First-principles data

SrGa$_2$O$_4$ in C2, No. 5, on the lattice of SrAl2O4; r2SCAN+D3(BJ); orientationally averaged electronic relative permittivity ε$_r$,∞ 3.212; directionally averaged long-wavelength refractive index 1.792
Y$_2$AlN$_3$ in Immm, No. 71, +2.4% biaxial strain in the (010) plane, other dimensions held; GGA-PBEsol (remark: doubtful); orientationally averaged electronic relative permittivity ε$_r$,∞ 9.135; directionally averaged long-wavelength refractive index 3.022
SrCaGe$_2$TeS$_3$ in Pm, No. 6; r2SCAN meta-GGA (remark: doubtful); orientationally averaged electronic relative permittivity ε$_r$,∞ 7.525; directionally averaged long-wavelength refractive index 2.743
NaLi2N9 in C2/m; r2SCAN meta-GGA; orientationally averaged electronic relative permittivity ε$_r$,∞ 2.583; directionally averaged long-wavelength refractive index 1.607
CuSbTe$_2$ in Pnma, No. 62; GGA-PBEsol (remark: doubtful); orientationally averaged electronic relative permittivity ε$_r$,∞ 26.45; direction-averaged lattice contribution to the thermal conductivity at 300 K 1.015 W m⁻¹ K⁻¹; directionally averaged lattice thermal conductivity at 300 K without isotope scattering 1.018 W m⁻¹ K⁻¹; directionally averaged long-wavelength refractive index 5.143; vs measured: CuSbTe2 (phase not stated): thermal conductivity = 1.34 W/(m K)
CsBiTe$_2$ in R$\bar{3}$m, No. 166; GGA-PBEsol (remark: doubtful); orientationally averaged electronic relative permittivity ε$_r$,∞ 11.51; directionally averaged long-wavelength refractive index 3.393
ZnCdInPN$_4$ in Pc, No. 7; r2SCAN meta-GGA (remark: doubtful); orientationally averaged electronic relative permittivity ε$_r$,∞ 5.712; directionally averaged long-wavelength refractive index 2.390
γ-TeO$_2$; AM05; orientationally averaged electronic relative permittivity ε$_r$,∞ 4.894; directionally averaged long-wavelength refractive index 2.212; vs measured: TeO2 (alpha, tetragonal paratellurite, P41212): electronic permittivity = 5.38 (single crystal, along c, 300 K, FT-IR reflectance); TeO2 (phase not stated): refractive index = 2.26 (at 633 nm, circularly polarised light)
MgCdHgTe$_3$ in Cm, No. 8; GGA-PBEsol (remark: doubtful); orientationally averaged electronic relative permittivity ε$_r$,∞ 9.112; direction-averaged lattice contribution to the thermal conductivity at 300 K 1.714 W m⁻¹ K⁻¹; directionally averaged lattice thermal conductivity at 300 K without isotope scattering 1.724 W m⁻¹ K⁻¹; directionally averaged long-wavelength refractive index 3.018
GeAlSbSe in P3m1, No. 156; EV93 (remark: doubtful); orientationally averaged electronic relative permittivity ε$_r$,∞ 9.075; directionally averaged long-wavelength refractive index 3.012
Al3GaS4Te2 in Cm; r2SCAN meta-GGA; orientationally averaged electronic relative permittivity ε$_r$,∞ 5.283; directionally averaged long-wavelength refractive index 2.298
AlGaS$_2$Te in Cc, No. 9; r2SCAN+D4; orientationally averaged electronic relative permittivity ε$_r$,∞ 5.602; directionally averaged long-wavelength refractive index 2.367